GeCrTe$_{3}$, ultrathin sheet
functional: DFT-PBEsol
a: 6.777 angstrom
thickness d from the bottommost to the topmost atom: 3.400 angstrom

monoclinic YSc$_{2}$N$_{3}$ (C2/m), O substituting for N (site 3 of 4), on 1 of 12 sublattice sites
functional: DFT-PBE
a: 17.04 angstrom
unit-cell edge length b: 3.292 angstrom
c-axis lattice parameter: 5.696 angstrom
avg. dopant–NN distance (6 neighbors): 2.381 angstrom
relative variation of the volume per atom: -0.356 %

LiBSiO4 (I-4)
functional: DFT-PBEsol
a: 4.407 angstrom
c-axis lattice parameter: 6.837 angstrom
experiment: a = 4.399, c = 6.837 Å

monoclinic Ga$_{2}$PAs (Cm), S substituting for P (site 2 of 2), doped with 25% sulfur
functional: DFT-PBE
a: 13.27 angstrom
unit-cell edge length b: 4.028 angstrom
c-axis lattice parameter: 6.926 angstrom
avg. dopant–NN distance (4 neighbors): 2.488 angstrom
relative variation of the volume per atom: 2.512 %

tetragonal ScInN$_{2}$ (P4/mmm)
functional: DFT-PBE
a: 3.255 angstrom
c-axis lattice parameter: 4.660 angstrom
D$_{calc}$: 6.317 g/cm³
average nearest-neighbor distance: 2.302 angstrom
average distance from In to its 6 nearest neighbors: 2.311 angstrom

L12-ordered Fe$_{3}$Pt
functional: DFT-PBEsol
a: 3.672 angstrom
D$_{calc}$: 12.16 g/cm³
average nearest-neighbor distance: 2.596 angstrom
shortest interatomic contact: 2.596 angstrom
experiment: a = 3.87 Å (diffraction)

LiPt6Zn (P4/mmm)
functional: DFT-PBEsol
a: 3.854 angstrom
c-axis lattice parameter: 7.702 angstrom

trigonal Ge$_{2}$PbC$_{3}$ (P3m1), B substituting for Ge (site 2 of 2), on 1 of 8 sublattice sites
functional: DFT (r2SCAN)
a: 3.338 angstrom
c-axis lattice parameter: 8.582 angstrom
avg. dopant–NN distance (3 neighbors): 1.803 angstrom
relative variation of the volume per atom: -4.279 %